Calculated properties

SnSi3O8 (#5) / PBEsol / isotropic shear modulus μ (Hill approximation): 23.12 GPa / Hill Young's modulus EH: 41.38 GPa / speed of sound (shear waves, polycrystal): 2.803 km/s / ΘD (elastic): 359.8 K
Bi2Sb2SeTe5 (#12), atomically thin sheet, 2 layers / r2SCAN+D3(BJ) / mean nearest-neighbor separation: 3.020 angstrom / thickness t measured between outermost atomic centres: 17.89 angstrom / mean spacing of neighbouring layers: 10.40 angstrom
(11-20)-oriented w-AlN surface, 4.7 Å film / r²SCAN / ionization energy: 5.58 eV [measured: AlN (P63mc): ionisation energy = 9.5 eV (air-exposed epitaxial film, unchanged after sputter and anneal, synchrotron ARUPS)]
(1 1 0)-oriented FeCoO2 surface (#123), 6.3 Å film / PBEsol (remark: not the ground state; doubtful) / DOS near EF (about ±0.2 eV): 0.997 states/eV per atom / degree of spin polarisation around EF: -84.67 %
(0 0 1)-oriented Sr2CuO3 surface (#71), 18.8 Å film / PBEsol / work function φ: 2.14 eV
InAl4P2As3 (#160) / PBEsol (remark: without LO-TO splitting) / top zone-centre optical mode: 432 cm⁻¹
CaGa2S4 (#66), neutral F at an interstitial site, 28-atom cell / PBEsol / maximum host-atom displacement Δr_max: 0.478 angstrom
2H-WTe2, atomically thin sheet, 3 layers / HSE06@PBE / conduction band minimum below the vacuum level: 3.42 eV
Cs4LiAgV2O8 (#8) / PBEsol / average distance from Li to its 4 nearest neighbors: 1.988 angstrom / average distance from Ag to its 4 nearest neighbors: 2.257 angstrom
FeCo2, film, in (0001) orientation,, about 12 Å thick ({111} on the underlying cubic axes), with Pt for the outermost Co / RPBE / calculated bandgap energy: 0.00 eV
GeSi2N4 (P21/m), (010) surface, 7.4 Å film / PET-MAD-S 1.6 (machine-learned potential) / surface energy: 2.74 J/m²
(11-20)-oriented hexagonal close-packed Ru surface, 4.1 Å film / PBEsol / DOS near EF (about ±0.2 eV): 1.522 states/eV per atom
(1 1 0)-oriented B3 AlP surface, 15.5 Å film / PBEsol / calculated bandgap energy: 1.11 eV [measured: bulk AlP (F-43m): band gap = 2.49 eV]
L12 Fe3Pd (Pm-3m), (111) surface, 8.6 Å film / r²SCAN (remark: doubtful: it includes the strain energy of another functional's geometry) / surface energy: 2.02 J/m²
(0 0 1)-oriented fcc Pt surface, 9.8 Å film / PBEsol / surface energy: 2.24 J/m² [measured: Pt (Fm-3m): mean surface energy = 2.28 J/m² (solid at melting point)]
(0 1 0)-oriented Ga3AlAs2P2 surface (#8), 9.8 Å film / PBE (remark: doubtful: it includes the strain energy of another functional's geometry) / surface energy: 0.69 J/m²
CaCl2-type CaBr2 / PBEsol / relative permittivity εr (electronic contribution, averaged over directions): 3.315 / direction-averaged n(0): 1.821
HfVS4 (#12), atomically thin sheet, 1 layer / PBE+D3(BJ) / energy of cleavage: 0.49 J/m²
Si9C (Imm2) / Tersoff (force field) / isotropic shear modulus μ (Hill approximation): 58.54 GPa / Hill Young's modulus EH: 149.1 GPa
AlGaO3 (#161) / r²SCAN / highest phonon frequency at q = 0 for the cell used in the calculation: 728.7 cm⁻¹ / ΔH_mix relative to Al2O3 (R-3c) and Ga2O3 (R-3c): 5.397 meV/atom
SiGe4C7 (#8) / LDA / DOS near EF (about ±0.4 eV): 0.147 states/eV per atom
demicheleite-(I) (BiSI) (Pnma) / r2SCAN+D3(BJ) / a-axis lattice constant: 8.598 angstrom / cell length b: 4.173 angstrom / lattice constant c: 10.40 angstrom [measured: a = 8.46, b = 4.14, c = 10.15 Å (diffraction, on the paper's own axes)]
TiGa3, film, in (100) orientation,, about 8 Å thick, with Al for the outermost Ga / PBE / work function φ: 4.11 eV
(1 1 0)-oriented YInN2 surface (#123), 4.8 Å film / PBEsol / surface energy: 0.91 J/m²